## Mg4Se3S in R-3m
r²SCAN+rVV10 results
volumetric mass density: 3.89 g/cm³
decomposition energy (negative if stable): 9 meV/atom
cohesive energy: 3.83 eV/atom

## C-type scandium(III) oxide, temperature: 300
GGA-PBEsol results
κL along the c axis at 300 K from the phonon BTE with PBEsol: 13.19 W/mK
experimental value: thermal conductivity = 17 W/(m K) (polycrystal, 300 K)

## K2Na2Ta3WO12 in #160
r²SCAN results
r2SCAN resistivity of a square wire of width 8 nm at 300 K: 70.1 uOhm cm

## HfSn2S4 in #55
TASK results
calculated energy difference ΔEg between the smallest direct and fundamental band gaps in TASK: 0.00 eV

## titanium monocarbide in #194, (10-10) facet
r²SCAN results
WF: 4.51 eV
experimental value: TiC (Fm-3m): work function = 3.35 eV (effective Richardson value, thermionic emission)

## KNb(BO3)2 in #148
r²SCAN results
compression modulus: 58 GPa

## Hf6ON2 in #162
Eliashberg theory (on r²SCAN's linear response, with PBEsol's spin-orbit correction) results
clean-limit coherence length (r2SCAN, with any SOC correction): 50 nm
r2SCAN λ⟨ω²⟩ with spin-orbit correction where applied: 559 meV²
ω_log: 19.4 meV

## K5MnZrNbO5F6 in #113
r²SCAN+U+rVV10 results
modulus of elasticity in shear: 36 GPa
Young's modulus: 94 GPa

## TmTa5B12 in #10
r²SCAN results
remark: 4f moments left out
magnetic moment: 0.00 Bohr magnetons per atom

## Hf6WO6N6 in #148
r²SCAN results
volumetric mass density: 10.80 g/cm³
cohesive energy: 7.40 eV/atom

## Zn2P2S in #119
r²SCANh results
remark: without LO-TO splitting
highest Γ-point phonon frequency: 519 cm⁻¹

## Cd5Te4S in #160
r²SCAN+rVV10 results
lattice thermal conductivity κa at 300 K from r2SCAN BTE calculations: 3.23 W/mK
b-axis κl at T = 300 K obtained by solving the BTE with the r²SCAN functional: 3.23 W/mK
c-axis lattice thermal conductivity at 300 K from the Boltzmann transport equation with r2SCAN: 2.91 W/mK
thermal-conductivity-weighted median phonon mean free path at 300 K from r2SCAN BTE calculations: 109.4 nm
average lattice thermal conductivity κL at 300 K without isotope scattering (Boltzmann transport equation, r2SCAN): 3.16 W/mK
relative weight of four-phonon processes in the scattering of heat-conducting phonons at 300 K (r2SCAN Boltzmann transport): 33.6 %

## MgZn(CN2)2 in #122
r²SCAN+rVV10 results
magnetic moment: 0.00 Bohr magnetons per atom

## α-ZrCr2
GGA-PBEsol results
formation energy from the elements: -0.04 eV/atom

## silicon monotelluride in #198
r²SCAN+rVV10 results
volume per atom: 25.1 Å³ per atom

## CaMgSnO4 in #14, wavelength: 193, thickness: 2000, diameter: 80, bias: 5, gap: HSE06, bands: semilocal
HSE06, with r²SCAN's spin-orbit correction results
calculated photodiode band gap: 4.51 eV

## Sm6ReO12 in #14
r²SCAN results
volume per atom: 14.7 Å³ per atom

## ruthenium carbide in #216
r²SCAN results
modulus of elasticity in shear: 75 GPa
Young's modulus: 206 GPa

## Sc2MgTiB4N2 in #10
r²SCAN results
volume per atom: 10.0 Å³ per atom

## AlSiO2N in #29
r²SCAN results
formation energy from the elements: -2.53 eV/atom

## sillenite-type Bi12AlO20
r²SCAN results
formation energy from the elements: -1.40 eV/atom

## indium monosulfide in #58
HSE06 with spin-orbit coupling where it matters, averaged at 300 K, over all directions results
HSE06 mean hole effective mass mh*: 0.72 m_0

## Zr7Ti2O9 in #189
r²SCAN+U results
formation energy from the elements: -2.86 eV/atom

## Pt2SnO6 in #12, (201) facet
r²SCAN results
surface formation energy: 0.44 J m⁻²

## Be3P2 in P213
HSE results
calculated energy gap: 1.66 eV

## CaMg5Ta2O2N6 in #6
r²SCAN results
εs: 29.6

## Li2In4AlAs3Se4 in #5, (071) facet
r²SCAN+rVV10 results
surface formation energy: 0.62 J m⁻²

## half-Heusler MnIrSb in #216, (211) facet
r²SCAN results
surface formation energy: 1.41 J m⁻²

## Ni4Bi3 in #63, (201) facet, without spin polarization
r²SCAN+rVV10 results
WF: 4.17 eV

## PmCu2BS4 in #121
HSE results
remark: 4f levels left out
calculated min. direct gap: 1.09 eV

## TiMn3 in #225
r²SCAN results
compression modulus: 79 GPa

## nitrogen(III) fluoride in #186
the Bethe-Salpeter equation for an X-ray absorption spectrum (on r²SCAN's bands) results
BSE absorption cross-section at the first F K-edge peak: 4.80 Mb